First-principles data

Task: estimate the HLE17 result for the (101) surface plane of Ba₅O₄ (I4/m, No. 87) (9.3 Å thin film) (remark: doubtful: the gap is so narrow that the bands may be crossed or inverted).
Answer: calculated lowest direct bandgap 0.223 eV

Q: What does HISS give for Cs₂CuAuI₆ (I4/mmm, No. 139)?
A: The calculated lowest direct bandgap is 1.892 eV.

Task: estimate the HISS result for an atomically thin sheet of YSI (Pmmn, No. 59) (2-layer).
Answer: calculated lowest direct bandgap 4.153 eV and direction-averaged hole mass mh (harmonic mean) 0.439 mₑ

Task: estimate the optB88-vdW result for the (010) surface plane of CdZn₄Se₂Te₃ (Cm, No. 8) (8.5 Å thin film).
Answer: calculated lowest direct bandgap 1.597 eV

Task: estimate the HSE12s result for the (101) surface plane of silver mercury iodide (I4̄2m, No. 121) (17.0 Å thin film).
Answer: calculated lowest direct bandgap 2.636 eV
As measured, Ag2HgI4 (I-4) has a band gap of 2.45 eV (nanostructure, diffuse reflectance).

Task: estimate the r²SCAN result for the (110) surface of ZrGeO4 (I41/amd) (4.7 Å film).
Answer: calculated lowest direct bandgap 3.988 eV

Q: What does HSE06 give for the (010) surface plane of Ag₂GeS₂Te (Imm2, No. 44) (5.9 Å thin film)?
A: The calculated lowest direct bandgap is 1.240 eV.

Task: estimate the LAK result for NaYTl₂Cl₆ (R3̄, No. 148).
Answer: calculated lowest direct bandgap 4.750 eV

Q: What does HISS give for the (110) surface plane of NaCuC₂ (P4/mmm, No. 123) (15.8 Å thin film)?
A: The calculated lowest direct bandgap is 2.754 eV.

Task: estimate the HISS result for the (001) surface of Pb2STe (C2/m) (21.5 Å film).
Answer: calculated lowest direct bandgap 1.052 eV

Q: What does r²SCAN give for the (110) surface plane of Cs₂ThH₂S₄ (P1̄, No. 2) (6.5 Å thin film)?
A: The calculated lowest direct bandgap is 2.928 eV.

Q: What does HSE06 give for the (100) surface of LaTiO3 (C2/m) (13.1 Å film) (remark: doubtful)?
A: The calculated lowest direct bandgap is 0.559 eV.
Experimentally, bulk LaTiO3 (orthorhombic perovskite, Pbnm, Pnma) has a band gap of 0.2 eV.

Q: What does HSEsol give for the (010) surface plane of CuGe₂P₃ (Cc, No. 9) (17.0 Å thin film)?
A: The calculated lowest direct bandgap is 0.931 eV.
Experiment gives bulk CuGe2P3 (E1, F-43m) an optical gap of 0.9 eV (powder, 300 K, diffuse reflection).

Q: What does HSE06 give for the (11-20) surface of In2Ga3PSb4 (R3m) (6.5 Å film)?
A: The calculated lowest direct bandgap is 0.944 eV.

Task: estimate the HSEsol result for CdInSbS (R3m, No. 160).
Answer: calculated lowest direct bandgap 0.150 eV

Q: What does HSE06 give for the (010) surface plane of Mg₂Ta₂O₇ (P1̄, No. 2) (15.4 Å thin film)?
A: The calculated lowest direct bandgap is 5.698 eV.

Q: What does LDA give for Sr2MgBi2 (Cmc21)?
A: The calculated lowest direct bandgap is 0.441 eV.

Task: estimate the HSEsol result for the (110) surface plane of CaGaI₃ (C2/m, No. 12) (12.9 Å thin film).
Answer: calculated lowest direct bandgap 3.843 eV

Task: estimate the HSE06 result for the (101̄0) surface plane of FrRb₂Br₃ (P3̄m1, No. 164) (4.3 Å thin film).
Answer: calculated lowest direct bandgap 4.204 eV

Q: What does HISS give for the (001) surface plane of Ba₂PbF₆ (Immm, No. 71) (12.8 Å thin film)?
A: The calculated lowest direct bandgap is 6.922 eV.

Q: What does GW (G₀W₀@PBEsol) give for Be₂ZnSe₃ (Cc, No. 9)?
A: The calculated lowest direct bandgap is 3.834 eV.

Q: What does PBEsol give for the (11-20) surface of HgMgTe2 (R3m) (9.2 Å film)?
A: The calculated lowest direct bandgap is 1.298 eV.

Q: What does PBEsol give for the (110) surface of pyrite-type PbO2 (Pa-3) (3.8 Å film)?
A: The calculated lowest direct bandgap is 0.847 eV.

Q: What does MS2 give for RbKNaSb (F4̄3m, No. 216)?
A: The calculated lowest direct bandgap is 1.204 eV.

Task: estimate the HSEsol result for the (112̄0) surface plane of wurtzite cadmium(II) oxide (P6₃mc, No. 186) (3.6 Å thin film).
Answer: calculated lowest direct bandgap 2.597 eV
Experiment gives bulk CdO (Fm-3m) a smallest direct gap of 2.3 eV (approximate).

Task: estimate the r2SCAN+D3(BJ) result for an atomically thin sheet of Zr₂Pt₃Se₁₀ (C2/m, No. 12) (2-layer).
Answer: calculated lowest direct bandgap 0.859 eV

Q: What does HSE06 give for the (112̄0) surface plane of BaGaGeH (P3m1, No. 156) (6.5 Å thin film)?
A: The calculated lowest direct bandgap is 0.909 eV.

Q: What does HSE06 give for a (010) surface slab of caesium selenide (about 10 Å thick, with potassium in place of the outermost cesium)?
A: The calculated lowest direct bandgap is 2.744 eV.

Q: What does PBEsol give for the (010) surface plane of LiC₂HO₂ (P1̄, No. 2) (9.4 Å thin film)?
A: The calculated lowest direct bandgap is 2.992 eV.

Task: estimate the HISS result for Cd2Hg2SSe3 (P3m1).
Answer: calculated lowest direct bandgap 0.917 eV

Q: What does MS1 give for the (100) surface plane of MgPbSe₂ (C2/m, No. 12) (10.1 Å thin film)?
A: The calculated lowest direct bandgap is 0.730 eV.

Task: estimate the HSE03+SOC result for Cs₂Li₃I₅ (C2/m, No. 12).
Answer: calculated lowest direct bandgap 4.361 eV